compound	symmetry	system	method	remark	result	experimental value
GaAlBN3	Imm2	-	DFT (r2SCAN)	-	min. optical phonon freq. at Γ (imag. as negative) 209.0 1/cm; average lattice thermal conductivity at room temperature 32.58 W/m-K; orientation-averaged phonon thermal conductivity at room temperature for isotopically pure material 33.47 W/m-K	-
Ti4Nb7Mo	I4/mmm	-	hybrid DFT (HSE06)	-	volume 17.3 Å^3/atom	-
orthorhombic Al₄NP₂As	Amm2	-	DFT (PBEsol)	-	min. optical phonon freq. at Γ (imag. as negative) 70.40 1/cm	-
rhombohedral CsRb₂BiF₆	R3	-	DFT (PBEsol)	-	G_Hill 8.16 GPa; polycrystalline Young's modulus (Hill) 21.89 GPa; elastic stiffness constant C11 43.32 GPa; elastic stiffness constant C12 26.46 GPa; elastic stiffness constant C13 16.85 GPa	-
SnHfO3	R3m	-	DFT (PBEsol)	-	electron effective mass 0.38 m0	-
rhombohedral CoPtF₆	R-3	biaxial ε∥ = +0.8%, (10-10) plane	SevenNet-l3i5 (machine-learned potential)	-	min. optical phonon freq. at Γ (imag. as negative) 94.40 1/cm	-
Heusler MnCo2Si	Fm-3m	+0.5% biaxial strain in the (001) plane	PET-OMat-S (machine-learned potential)	-	volume 11.2 Å^3/atom	unstrained MnCo2Si (Fm-3m): volume = 11.09 Å³/atom (diffraction)
HfZr2AlC4	Pmmm	-	PET-OMAD-S (machine-learned potential)	without LO-TO splitting	maximum zone-center phonon frequency (no LO-TO splitting) 688 1/cm	-
RbPdO6Br	P312	-	GW (G0W0@HSE06)	-	calculated Eg (direct) 4.084 eV	-
cubic LiZrRhGe	F-43m	-	WC	doubtful	electron effective mass 4.84 m0	-
cubic Mn₂FeSi	F-43m	-	DFT (PBEsol)	not the ground state; doubtful	formation energy -0.43 eV atom⁻¹	-
Sr3AsSb	Pmmn	-	DFT (PBEsol)	-	volume 34.4 Å^3/atom	-
BeZn2STe2	P63mc	+3% biaxial strain in the (11-20) plane, other dimensions held	PET-OMAD-S (machine-learned potential)	-	min. optical phonon freq. at Γ (imag. as negative) 30.24 1/cm	-
trigonal Na₂ThSb₂	P-3m1	-	DFT (LDA)	-	volume 30.0 Å^3/atom	-
tetragonal Co₄Al₃Si	P4/mmm	-	DFT (PBEsol)	-	calculated density 6.481 g/cm^3; average nearest-neighbour interatomic distance 2.405 angstrom; a-axis length 2.794 angstrom; c-axis lattice parameter 11.31 angstrom; average Co-site bond length (first coordination sphere) 2.526 angstrom	-
rhombohedral TiF	R-3m	-	rVV10	-	volume 13.4 Å^3/atom	-